DFT results

Ga₃AgPtPd₃La₂ (Cm), (001) plane strained biaxially by -1% by PBEsol => volume per atom 19 Å^3/atom
Sc-Ni-Ga compound ScNiGa (P6̄2m) by PBEsol => volume per atom 15 Å^3/atom
Ge₂SiC₂ (C2/m) by PET-OMAD-S (machine-learned potential) => volume per atom 13 Å^3/atom
double perovskite NbCrSr₂O₆, ferromagnetic (111) planes stacked antiferromagnetically by PBEsol => volume per atom 12 Å^3/atom
HfPd9Sn2 (P4/mmm) by PBEsol => volume per atom 16 Å^3/atom
FrCrF6 (R-3m), spins ferromagnetic by PBEsol => volume per atom 18 Å^3/atom
Li₅PO (P4/mmm) by OFR2 => volume per atom 11 Å^3/atom
In3Ga2AsSb4 (R3m), +1% biaxial strain in the (0001) plane by r2SCAN => volume per atom 32 Å^3/atom
ZrSiS (P4/nmm), (110) plane strained biaxially by -3% by WC => volume per atom 16 Å^3/atom; vs experimental value: unstrained ZrSiS (P4/nmm): volume = 16.86 Å³/atom (diffraction)
C₄₆H₂₆Br₆N₈O₁₂ (P1̄) by rVV10 => volume per atom 11 Å^3/atom
H₂Ca₂O₃ (P3̄m1) by r2SCAN+rVV10 => volume per atom 12 Å^3/atom
ordered In₀.₈₇₅Ga₀.₁₂₅Se₀.₅S₀.₅ (P3m1) by r2SCAN+D3(BJ) => volume per atom 27 Å^3/atom
Fe3CoNi12 (P4/mmm) by PBEsol => volume per atom 11 Å^3/atom
sodium yttrium scandium telluride (Na₂YScTe₄) (P2/m) by PBEsol => volume per atom 29 Å^3/atom
LuTi3N4 (P63/mmc) by r2SCAN => volume per atom 10 Å^3/atom
calcium lanthanum yttrium telluride (CaLaY₂Te₄) (P2/m), uniaxial strain ε = -0.8% along [001] by PET-OMAD-S (machine-learned potential) => volume per atom 30 Å^3/atom
Tl2CdGeS4 (I-42m) by TM => volume per atom 24 Å^3/atom
Ni-Rh-Co compound NiRh₃Co₄ (P4mm), uniaxial strain ε = -2.25% along [110] by PBEsol => volume per atom 12 Å^3/atom
HfZr4Zn5 (P4/mmm), +1.6% uniaxial strain along [100] by r2SCAN => volume per atom 18 Å^3/atom
C7H5Br2NO2 (P-1) by r2SCAN+D3(BJ) => volume per atom 12 Å^3/atom; vs experimental value: volume = 12.35 Å³/atom (293 K, diffraction)
titanium telluride (Ti₅Te₄) (I4/m), (100) plane strained biaxially by -0.8% by r2SCAN => volume per atom 22 Å^3/atom; vs experimental value: unstrained Ti5Te4 (I4/m): volume = 21.65 Å³/atom (diffraction)
B2 CoSi, uniaxial strain ε = +0.5% along [111] by PET-OMat-S (machine-learned potential) => volume per atom 11 Å^3/atom
Mo-Al compound MoAl₅ (P321) by PET-OMAD-S (machine-learned potential) => volume per atom 15 Å^3/atom; vs experimental value: volume = 15.45 Å³/atom (diffraction)
C₁₀H₈N₂S₂ (P2₁/c) by r2SCAN+D4 => volume per atom 11 Å^3/atom; vs experimental value: volume = 10.94 Å³/atom (153 K, diffraction)
BiTiPbNaO₆ (F4̄3m) by HSE06 => volume per atom 13 Å^3/atom
strontium aluminum sulfide (SrAl₂S₄) (I422) by PBEsol => volume per atom 23 Å^3/atom
strontium aluminum tantalum oxide (Sr₂AlTaO₆) (P4/mmm), ordered, space group P4/mmm, 33% unlike pairs by PET-OMat-S (machine-learned potential) => volume per atom 12 Å^3/atom
C₆H₆N₂OTe₂ (P2₁) by rVV10 => volume per atom 12 Å^3/atom
C26H12Br4GaS14 (P21/m), -1.6% biaxial strain in the (001) plane by rVV10 => volume per atom 15 Å^3/atom; vs experimental value: unstrained C26H12Br4GaS14 (P21/m): volume = 16.26 Å³/atom (298 K, diffraction)
C₅H₇N₁₁O₆ (P1̄) by PET-OMAD-S+D3(BJ) (machine-learned potential) => volume per atom 10 Å^3/atom; vs experimental value: volume = 9.97 Å³/atom (150 K, diffraction)
lithium chloride (LiCl) (Pm3̄m) by LDA => volume per atom 16 Å^3/atom; vs experimental value: LiCl (Fm-3m): volume = 17.00 Å³/atom (diffraction)
GeBi2Sb2Te7 (P-3m1) by LDA => volume per atom 31 Å^3/atom